Rb<sub>2</sub>CuFeCl<sub>6</sub> [#139] / r²SCAN+U+rVV10 (remark: the magnetic order is undecided) / largest site-resolved magnetic moment: 3.46 μ_B / μ_0M_s: 0.15 T / ferromagnetic stabilization energy relative to the lowest competing magnetic order: 1 meV per magnetic atom
Bi2TeSe2 [P3m1] / HSE06 hybrid DFT / computed minimum vertical gap between the valence and conduction bands: 1.00 eV [expt.: Bi2TeSe2 (alloy, R-3m): band gap = 0.25 eV (ARPES at 10-80 K)]
Cs<sub>3</sub>Mo<sub>2</sub>F<sub>9</sub> [#194] / r²SCAN+U / computed minimum vertical gap between the valence and conduction bands: 4.83 eV
LiCrGe<sub>2</sub>O<sub>6</sub> [#15] / r²SCAN+U / largest site-resolved magnetic moment: 2.41 μ_B / μ_0M_s: 0.00 T / ferromagnetic stabilization energy relative to the lowest competing magnetic order: -5 meV per magnetic atom [expt.: LiCrGe2O6 (P21/c): ordered moment = 2.33 μB (for Cr)]
Li<sub>5</sub>CuN<sub>2</sub> [#191] / DFT (PBE) / ΔH<sub>f</sub>: -0.35 eV per atom
BeAlVO4 [Cmcm] / r²SCAN+U / largest site-resolved magnetic moment: 1.50 μ_B / μ_0M_s: 0.00 T / ferromagnetic stabilization energy relative to the lowest competing magnetic order: -125 meV per magnetic atom
SiB<sub>2</sub>O<sub>5</sub> [#34], NSP calculation / DFT (PBE) / computed minimum vertical gap between the valence and conduction bands: 5.80 eV
NaCaCrO<sub>3</sub> [#70] / r²SCAN+U (remark: the magnetic order is undecided) / total magnetic moment per atom: 0.50 μB per atom
LiCuFe4O8 [R3m] / r2SCAN meta-GGA / cell volume per atom: 10.1 Å^3/atom
PaO<sub>2</sub>Cl [#63] / r²SCAN+rVV10 / ΔH<sub>f</sub>: -3.36 eV per atom
PrZrSb [I4/mmm] / r²SCAN+rVV10 (remark: 4f moments left out) / total magnetic moment per atom: 0.13 μB per atom
Ba3MnAsF5 [P4/nmm] / r²SCAN+U / ΔH<sub>f</sub>: -3.40 eV per atom
Li<sub>3</sub>RhO<sub>3</sub> [#1] / r2SCAN meta-GGA / ΔH<sub>f</sub>: -1.65 eV per atom
CsTlLu<sub>2</sub>Se<sub>4</sub> [#10] / HSEsol / computed electronic band gap: 2.06 eV
double perovskite Ba<sub>2</sub>LuSbO<sub>6</sub> / HSE06 hybrid DFT / computed electronic band gap: 5.50 eV
zinc-blende silver iodide / HSE06 hybrid DFT / computed minimum vertical gap between the valence and conduction bands: 2.51 eV / crystal density: 5.36 g cm⁻³ [expt.: band gap = 2.91 eV (γ (zincblende), liquid-helium temperature where available), density = 5.67 g/cm³ (sphalerite)]
cobalt metaborate [#82] / r2SCAN meta-GGA / ΔH<sub>f</sub>: -2.14 eV per atom
TbAgTe<sub>2</sub> [#113] / r²SCAN+rVV10 / crystal density: 7.37 g cm⁻³ / E<sub>compound</sub> − E<sub>competing</sub> phases: -1 meV atom⁻¹
ordered AlAs<sub>0.5</sub>P<sub>0.5</sub> [#115] / HSE06 hybrid DFT / computed minimum vertical gap between the valence and conduction bands: 2.12 eV
LiFeF4 [I41md] / r²SCAN+U / crystal density: 3.58 g cm⁻³ / E<sub>compound</sub> − E<sub>competing</sub> phases: 2 meV atom⁻¹
Cs<sub>2</sub>AgI<sub>3</sub> [#62] / HSEsol / cell volume per atom: 45.2 Å^3/atom [expt.: volume = 45.63 Å³/atom (diffraction)]
OsVF8 [P2/c] / r²SCAN+U / cell volume per atom: 13.0 Å^3/atom
Th<sub>2</sub>OsSi<sub>3</sub> [#69] / r2SCAN meta-GGA / total magnetic moment per atom: 0.00 μB per atom
Ba<sub>12</sub>Cr<sub>10</sub>B<sub>2</sub>O<sub>31</sub> [#5] / r²SCAN+U / cell volume per atom: 14.3 Å^3/atom
KTl<sub>2</sub>AuO<sub>2</sub> [#58] / rev-vdW-DF2 / cell volume per atom: 23.3 Å^3/atom
Cs<sub>3</sub>Sb<sub>7</sub> [#148] / r²SCAN+rVV10 / cell volume per atom: 44.0 Å^3/atom
Mo<sub>3</sub>SI<sub>4</sub> [#12] / r2SCAN meta-GGA / total magnetic moment per atom: 0.00 μB per atom
Rb<sub>2</sub>K<sub>4</sub>Te<sub>3</sub> [#139] / r2SCAN meta-GGA / total magnetic moment per atom: 0.00 μB per atom
GdOCl [P4/nmm] / DFT (PBE) / largest site-resolved magnetic moment: 6.79 μ_B / μ_0M_s: 0.00 T / ferromagnetic stabilization energy relative to the lowest competing magnetic order: -7 meV per magnetic atom
YRh<sub>2</sub>Ge<sub>2</sub> [#139] / DFT (PBE) / cell volume per atom: 17.8 Å^3/atom [expt.: volume = 17.18 Å³/atom (diffraction)]
Ba<sub>3</sub>Fe<sub>2</sub>O<sub>7</sub> [#64] / r²SCAN+U / largest site-resolved magnetic moment: 3.38 μ_B / μ_0M_s: 0.55 T / ferromagnetic stabilization energy relative to the lowest competing magnetic order: 1.2 meV per magnetic atom
Ag<sub>3</sub>F<sub>13</sub> [#1] / DFT (PBE) / total magnetic moment per atom: 0.00 μB per atom